We ran PET-MAD-S 1.6 (machine-learned potential) on ordered Hf0.5Zr0.5B2 (space group Immm, No. 71) and found that its Hill-averaged shear modulus G_H is 202.3 GPa, its polycrystalline Young's modulus (Hill) is 449.1 GPa, its maximum zone-centre phonon frequency ω_max of the modelled cell is 706.8 1/cm, its ΔE_mix vs. P6/mmm HfB2 and P6/mmm ZrB2 is -1.502 meV/atom, its Poisson's ratio from the Hill-averaged bulk and shear moduli is 0.110 and its polycrystalline longitudinal sound velocity is 7.312 km/s. Experimentally, Hf0.5Zr0.5B2 (alloy, P6/mmm) has a Young's modulus of 528.2 GPa (98% dense, micro-indentation).
When a rock salt zirconium nitride(001) slab (6.8 Å film) is calculated with rev-vdW-DF2, the workfunction is 2.48 eV. In the lab, ZrN (Fm-3m) shows a work function of 3.9 eV.
We ran r2SCAN meta-GGA on rock salt vanadium monoxide (space group Fm-3m, No. 225) and found that its electronic DOS in a window of about ±0.4 eV centered on the Fermi energy is 0.226 states/eV per atom and its maximum site-projected spin moment is 2.431 μB.
When Cd3HgZnSe5 (space group Cm) is calculated with r2SCAN meta-GGA, the lattice parameter a is 7.402 Å, the b-axis length is 21.37 Å and the unit-cell parameter c is 7.408 Å.
We ran GGA-PBEsol on the (010) surface of Au2S3 (space group Fdd2) (7.1 Å film) and found that its conduction band minimum below the vacuum level is 4.86 eV.
We ran PET-OMat-S (machine-learned potential) on the (100) surface of MnP-type PdSi (space group Pnma) (8.3 Å film) and found that its surface energy γ is 1.37 J/m2.
When a θ-tantalum nitride(11-20) slab (7.3 Å film) is calculated with GGA-PBE, the electronic DOS in a window of about ±0.2 eV centered on the Fermi energy is 0.536 states/eV per atom.
We ran GGA-PBE on Re2Ru3Pd3 (space group P-1, No. 2) and found that its lattice parameter a is 2.737 Å, its b-axis length is 4.770 Å and its unit-cell parameter c is 9.074 Å.
We ran GGA-PBEsol on the (110) surface of Fe2CoPd (space group P4/mmm) (7.6 Å film) and found that its workfunction is 4.80 eV.
When Re2MoO9 (space group P-3m1, No. 164) is calculated with optB88-vdW, the enthalpy of formation is -2.00 eV per atom.
We ran PBE+D3 on a nanosheet of ordered InSe0.5S0.5 (space group R3m, No. 160) (2 layers) (remark: doubtful) and found that its conduction band minimum below the vacuum level is 5.01 eV.
We ran MACE-MPA-0 (machine-learned potential) on AuGaAl (space group P4mm) and found that its Hill-averaged shear modulus G_H is 10.78 GPa, its polycrystalline Young's modulus (Hill) is 30.75 GPa, its elastic stiffness c11 is 66.79 GPa, its elastic stiffness c12 is 63.43 GPa, its elastic stiffness c13 is 70.82 GPa and its elastic stiffness c33 is 120.2 GPa.
When an Al3PAs2(11-20) slab (space group P3m1, No. 156) (9.9 Å film) is calculated with HSE03, the ionization potential (IP) is 5.81 eV.
We ran DFT-LDA on a TiMo2S4(010) slab (space group C2/m, No. 12) (4.7 Å film) and found that its workfunction is 4.83 eV.
When GaAlNP (space group P3m1) is calculated with DFT-LDA, the enthalpy of formation is -0.71 eV per atom.
When the (110) surface plane of copper (Cu) (7.6 Å film) is calculated with revPBE (remark: doubtful: it includes the strain energy of another functional's geometry), the surface energy γ is 1.40 J/m2. Experimentally, Cu (fcc, Fm-3m) has a mean surface energy of 1.7 J/m².
We ran r²SCAN+D3(BJ) on a neutral S vacancy (next to 2 Hf and 1 Ti) in HfTiS2Se2 (space group Pm) (24-atom cell) (remark: doubtful) and found that its electronic DOS in a window of about ±0.4 eV centered on the Fermi energy is 0.367 states/eV per atom.
When the (110) surface of AuIn (space group P4/mmm) (15.6 Å film) is calculated with WC (remark: doubtful), the electronic DOS in a window of about ±0.2 eV centered on the Fermi energy is 0.314 states/eV per atom.
When selenium disulfide (SeS2) (space group C2, No. 5) is calculated with PBE+D3(BJ), the mixing energy relative to Se and S in the P3121 structure is 22.92 meV/atom.
We ran GGA-PBEsol on ScInO3 (space group R-3, No. 148) and found that its cell volume per atom is 12.1 Å^3/atom.
We ran GGA-PBE on a Fe2PtNi(110) slab (space group Pmmm, No. 47) (6.4 Å film) and found that its mean nearest-neighbour (NN) spacing is 2.519 Å, its film thickness measured between the outermost atomic centers is 4.350 Å and its minimum atomic pair distance r_min is 2.479 Å.
When a chlorine substitutional on selenium (ClSe) (next to 3 Sb) in GeSb2Se4 (space group R3m, No. 160) (1 in 16) is calculated with rev-vdW-DF2, the lattice parameter a is 4.012 Å, the unit-cell parameter c is 39.39 Å, the average of the 3 shortest interatomic distances from the doping site is 2.881 Å and the volume change per atom is 0.698 %.
When a neutral vacancy on the germanium sublattice (VGe) (next to 2 Ge and 2 Si) in ordered Sn0.25Ge0.375Si0.375 (space group Pm, No. 6) (32-atom cell, from the pure elements) is calculated with LAK (remark: doubtful: it includes the strain energy of another functional's geometry), the formation energy E_f is 1.20 eV.
When PtPdNi2Si4 (space group Pm, No. 6) is calculated with r2SCAN meta-GGA, the enthalpy of formation is -0.53 eV per atom.
When HfTaTiVSi8 (space group Cm, No. 8) is calculated with RPBE (remark: doubtful: it includes the strain energy of another functional's geometry), the ΔE_mix vs. Cm Hf2TiVSi8 and Cm Ta2TiVSi8 is 1.250 meV/atom.
We ran HSE06 hybrid DFT on BaScAlB2O7 (space group R3, No. 146) and found that its computed VBM–CBM gap is 6.17 eV.
We ran DFT-LDA on L12 Pt3Zn (space group Pm-3m) and found that its cell volume per atom is 14.2 Å^3/atom. In the lab, it shows a volume of 14.75 Å³/atom (diffraction).
We ran GGA-PBE on Zr3Te2S (space group R32, No. 155) and found that its cell volume per atom is 22.2 Å^3/atom.
We ran PBE0@PBE on the (10-10) surface plane of yttrium fluoride (YF3) (space group P-3m1, No. 164) (10.2 Å film) and found that its computed direct band gap is 9.997 eV.
We ran DFT-LDA on a neutral ruthenium antisite on the lanthanum site (RuLa) in C15 LaRu2 (24-atom cell) and found that its electronic DOS in a window of about ±0.4 eV centered on the Fermi energy is 1.399 states/eV per atom.
We ran GGA-PBE on a tungsten substitutional on niobium (WNb) in Ta2NbN3 (space group P-6, No. 174) (1 in 6) and found that its electronic DOS in a window of about ±0.4 eV centered on the Fermi energy is 0.167 states/eV per atom.
When L12-ordered Au3Cu is calculated with r2SCAN meta-GGA, the electronic DOS in a window of about ±0.4 eV centered on the Fermi energy is 0.280 states/eV per atom.